Calculated properties

With LDA, we obtain for HfAgCu₄ (space group F4̄3m, No. 216) a cell volume per atom of 13.0 A^3/atom. With EAM (force field), we obtain for WMo₃ (space group Immm, No. 71) a cell volume per atom of 15.8 A^3/atom. With PBEsol+SOC, we obtain for CrTiCoSi (space group F4̄3m, No. 216) a magnetic moment per atom of 0.25 μ_B/atom. With PET-OMat-S (machine-learned potential), we obtain for CGeSi₃ (space group R3m, No. 160) a lowest zone-center optical phonon frequency (negative if imaginary) of 65.32 cm-1. Calculations on Mg2Cd3Se5 (space group I-4m2) with PET-OMAD-S (machine-learned potential) yield a B0 of 49 GPa. Calculations on LuScIn2 (space group P4/mmm) with WC (remark: doubtful: it includes the strain energy of another functional's geometry) yield an alloy formation enthalpy from the P4/mmm parent compounds ScIn and LuIn of 7.021 meV per atom. With SOGGA, we obtain for Ti2Te (space group P63/mmc) (on the lattice of Pt2Te) a magnetic moment per atom of 0.47 μ_B/atom. With r2SCAN, we obtain for SrCu₂O₃ (space group Pmmn, No. 59) (uniaxial ε_[001] = -1.5%, ε⊥ = 0) a N(E) within ~0.4 eV of EF of 0.296 states/eV per atom, an E(ε) − E(0) of 1.047 meV per atom and a uniaxial tensile stress (negative in compression) of -1.699 GPa. With BEEF-vdW, we obtain for WMo₂C₃ (space group Cm, No. 8) (remark: doubtful: it includes the strain energy of another functional's geometry) an E_f of -0.17 eV atom⁻¹. Calculations on LaW2Ge2C (space group P4/mmm) with HSE06 yield a theoretical VBM–CBM gap of 0.00 eV. With LDA, we obtain for Zn₃SSeTe (space group Cm, No. 8) (sheared by +3.38% between the [001] and [010] axes) an E(ε) − E(0) of 3.360 meV per atom and a τ of 1.424 GPa. With PBEsol, we obtain for CuAgIn₂Se₂Te₂ (space group P1, No. 1) a lowest zone-center optical phonon frequency (negative if imaginary) of 40.08 cm-1. Calculations on CaMg5P4 (space group P-3m1) (+0.8% biaxial strain in the (0001) plane) with HSE06 yield a theoretical min. direct gap of 2.668 eV, an E(ε) − E(0) of 1.237 meV per atom and an average in-plane stress (σxx + σyy)/2 (tensile > 0) of 1.196 GPa. Calculations on Ta₃NbCr₈ (space group P4̄m2, No. 115) with AM05 yield a N(E) within ~0.4 eV of EF of 1.078 states/eV per atom. With LDA, we obtain for AlSiP (space group P3m1) a theoretical min. direct gap of 1.789 eV. Calculations on AcScTeO₆ (space group P312, No. 149) (uniaxial ε_[0001] = +2%, ε⊥ = 0) with PBEsol yield an E(ε) − E(0) of 2.370 meV per atom and a uniaxial tensile stress (negative in compression) of 2.964 GPa. When unstrained GaAs (cubic, F-43m) is measured, the band gap is 1.42 eV (direct). With PBEsol, we obtain for zinc blende GaAs (space group F4̄3m, No. 216) (+2.4% strain applied along the [111] axis) a theoretical min. direct gap of 0.217 eV. With HSE06+D3, we obtain for Ga₂PbBr₆ (space group R3, No. 146) (-1.5% equibiaxial strain in (0001)) a theoretical min. direct gap of 3.497 eV, an E(ε) − E(0) of 1.315 meV per atom and an average in-plane stress (σxx + σyy)/2 (tensile > 0) of -0.318 GPa. When Sb2Se3 (Pnma) is measured, the formation enthalpy is -127.7 kJ/mol, or -0.2647 eV/atom (298 K). Calculations on antimonselite (Sb₂Se₃) with optB88-vdW yield an E_f of -0.27 eV atom⁻¹. With HISS, we obtain for InGa₃P₂As₂ (space group R3m, No. 160) a theoretical min. direct gap of 1.457 eV. Calculations on Hf₄CuGeC₂ (space group P6̄m2, No. 187) with HSE06 (remark: doubtful: the average over energy may be far from the value at the Fermi level itself, and can even change the other way) yield a N(E) within ~0.2 eV of EF of 0.378 states/eV per atom. With r2SCAN, we obtain for VRh2Ir (space group Ama2) an E_f of -0.47 eV atom⁻¹. With PBEsol, we obtain for MgCu₂HfTe₄ (space group I4̄2m, No. 121) (-1% equibiaxial strain in (001)) (remark: doubtful) an εs of 12.5. Calculations on MgCdHg₂Te₄ (space group P4̄2m, No. 111) with vdW-DF3-opt2 yield a cell volume per atom of 35.2 A^3/atom. With optB88-vdW, we obtain for Pt₄AgTiCu₄ (space group Pmmm, No. 47) a N(E) within ~0.2 eV of EF of 0.536 states/eV per atom. With r2SCAN, we obtain for In₂BP₃ (space group I4̄m2, No. 119) (+3% strain applied along the [001] axis) a lattice parameter a of 3.734 Å, a c-axis lattice parameter of 17.73 Å, a ρ of 4.478 g/cm3, a mean nearest-neighbor separation of 2.325 Å, a shortest P–neighbor distance in the first coordination shell of 2.150 Å and a largest P–ligand distance in the first coordination shell of 2.500 Å. With PET-OMat-S (machine-learned potential), we obtain for BaCaMo₄O₈ (space group Amm2, No. 38) (+2.4% strain applied along the [001] axis) (remark: doubtful: it relaxed to a cell whose proportions differ from the given one's by over 8%; without LO-TO splitting) a highest-frequency Γ mode without LO–TO splitting of 582 cm-1. Calculations on Mg₂Zr₂Cd (space group I4/mmm, No. 139) (using the Mg₂Zr₂Zn cell parameters) with r2SCAN+rVV10+SOC yield a theoretical VBM–CBM gap of 0.00 eV. Experiment gives Ta2O5 (Amm2) at ambient pressure a band gap of 4.0 eV (powder, diffuse reflectance). Calculations on Ta₂O₅ (space group Cmmm, No. 65) (under an applied pressure of 4.5 GPa) with r2SCAN yield a theoretical min. direct gap of 3.325 eV. Calculations on Mg3Zn3GeS8 (space group C2/m) with LDA yield an E_f of -0.94 eV atom⁻¹. Calculations on CO2 (space group R-3m) with HSE06+D3 yield a theoretical min. direct gap of 9.073 eV. With PBEsol, we obtain for CuAgGa4As2S4 (space group C222) a cell volume per atom of 20.7 A^3/atom.